optB86b-vdW run on Nb2WO6 in P42/mnm finished: cell volume per atom = 11.6 Å³ per atom
DFT (r2SCAN) run on L12 Cu3Zn (111) finished: work function Φ = 4.86 eV
DD-r2SCANH run on Be4Al3Si5C7N3 in R3m finished: calculated band gap E_g = 1.99 eV
DFT (r2SCAN) run on LiSb3O8 in P21/c finished: bulk modulus K = 140 GPa
hybrid DFT (HSE06) run on Cd2ZnBe7Te10 in P-4m2 finished: calculated minimum direct band gap = 2.29 eV
DFT (PBEsol) run on RhPdBe2 in Fm-3m finished: total magnetic moment per atom = 0.00 μB per atom
DFT (PBEsol) run on Zr2MoTc in Fm-3m finished: bulk modulus K = 176 GPa
DFT (r2SCAN) run on RbHg2AlTe4 in P3121 finished: crystal density = 5.70 g/cm³, signed distance to the hull of all other phases (positive above) = 18 meV/atom, atomisation energy per atom = 2.37 eV per atom
r2SCAN+rVV10 run on La4Ru2Cl in R-3m finished: total magnetic moment per atom = 0.00 μB per atom
r2SCAN+rVV10 run on Ti(TeO3)2 in P21/c finished: crystal density = 4.52 g/cm³, signed distance to the hull of all other phases (positive above) = 48 meV/atom, atomisation energy per atom = 4.83 eV per atom
DFT (r2SCAN) run on Ba4LaO4 (001) in I4/m finished: work function Φ = 2.58 eV
rev-vdW-DF2 run on Ca11Bi2O11 in C2/m finished: crystal density = 4.58 g/cm³, signed distance to the hull of all other phases (positive above) = 45 meV/atom, D(E_F) = 0.06 per eV per atom
r2SCAN+rVV10 run on CsPb2F6 in Fm-3m finished: bulk modulus K = 57 GPa
DFT (r2SCAN) run on ScZrP2 in P63/mmc finished: ΔH_f = -1.60 eV per atom
Boltzmann equation in r2SCAN run on β-HfB2O5, temperature: 300 finished: Tr(κ_L)/3 at 300 K from DFT (r2SCAN) and the Boltzmann transport equation = 13.15 W/(m·K), κ_lat along the lowest-conductivity axis (T = 300 K, BTE, r²SCAN) = 11.83 W/(m·K), lattice thermal conductivity anisotropy ratio κ_max/κ_min at 300 K (BTE, r2SCAN) = 1.33, mean relative phonon linewidth at 300 K (BTE, r2SCAN) = 0.87 %, r2SCAN BTE coherent share of κ_lat at 300 K = 3.53 %
r2SCANh run on LiZnTaO4 in Imma finished: cell volume per atom = 10.9 Å³ per atom
r2SCAN+rVV10 run on CuPd3O4 in Cmmm finished: cell volume per atom = 11.9 Å³ per atom
evGW0 from r2SCAN run on rhombohedral yttrium oxyfluoride finished: E_g^dir (evGW₀) = 7.93 eV; vs experiment: band gap = 7.2 eV (powder)
Meep, on r2SCAN+rVV10 with the gap of HSE06 run on Ba2OTe in P4/nmm finished: wire-grid polarizer extinction ratio at 193 nm = 29.5 dB, optical transmission through the wire-grid polarizer (WGP) at 193 nm = 27 %
HSEsol run on SnTa2MoSe3S3 in P63 (remark: without LO-TO splitting) finished: top zone-centre optical mode = 405 1/cm
hybrid DFT (HSE06) run on AlBN2 in I-42d finished: calculated band gap E_g = 4.12 eV
Boltzmann equation in r2SCAN+rVV10, with Si's mass set to 9 run on ZnSi2Te in R3m, temperature: 300, mass of: Si, mass: 9.0 finished: directionally averaged κ_L at 300 K from the r2SCAN phonon BTE with one element's mass altered = 32.20 W/(m·K), maximum directional κ_L at 300 K from the r2SCAN phonon Boltzmann transport equation with one element's mass modified = 38.98 W/(m·K), minimum over directions of the lattice thermal conductivity κ_l at 300 K from r2SCAN Boltzmann transport with mass substitution on one element = 18.66 W/(m·K), ratio of maximum to minimum directional lattice thermal conductivity at 300 K from the Boltzmann transport equation with r2SCAN and an altered atomic mass for one element = 2.09, r2SCAN BTE isotope-pure κ_ph at T = 300 K, averaged over directions, with one element assigned a different mass = 35.34 W/(m·K), mean fractional linewidth ⟨Γ/ω⟩ at T = 300 K from the phonon BTE (r2SCAN, one element assigned a different mass) = 0.54 %
hybrid DFT (HSE06) run on Nb5Co4CuAl2Ge3 in I-4m2 finished: calculated minimum direct band gap = 0.31 eV
r2SCAN+rVV10 run on BSb in F-43m finished: cell volume per atom = 18.0 Å³ per atom
Boltzmann equation in r2SCAN run on Mg7ZnO8 in P4/mmm, temperature: 300 finished: r2SCAN direction-averaged lattice thermal conductivity κ_L at 300 K = 24.4 W/(m·K), κ_lat along the lowest-conductivity axis (T = 300 K, BTE, r²SCAN) = 19.15 W/(m·K), lattice thermal conductivity anisotropy ratio κ_max/κ_min at 300 K (BTE, r2SCAN) = 1.41, mean relative phonon linewidth at 300 K (BTE, r2SCAN) = 1.11 %
DFT (r2SCAN) run on Ca3YO4 in C2/m finished: cell volume per atom = 13.7 Å³ per atom
r2SCAN+U run on pyrochlore Lu2Mn2O7 finished: ΔH_f = -2.89 eV per atom
DFT (r2SCAN) run on MgAl in Pmma finished: ΔH_f = 0.02 eV per atom
DFT (r2SCAN) run on NbW3 (210) in Pm-3n finished: work function Φ = 4.23 eV
a learned potential, harmonic, on a structure that the potential relaxed and DFT didn't run on YAuGa6 in P4/mmm, element: Y finished: frequency of the softest zone-centre optic mode with a machine-learning interatomic potential (negative when imaginary) = 14 1/cm, maximum phonon frequency at Γ from a machine-learned interatomic potential (no NAC) = 270 1/cm, minimum phonon frequency over cell-doubling q-points with a machine-learned interatomic potential (negative values denote imaginary frequencies) = -7 1/cm, highest phonon frequency from a machine-learned interatomic potential = 276 1/cm
hybrid DFT (HSE06) run on HfZrTa2O9 in C2/m finished: total magnetic moment per atom = 0.00 μB per atom
DFT (r2SCAN) run on CaAg4Sb2 in R-3m finished: bulk modulus K = 59 GPa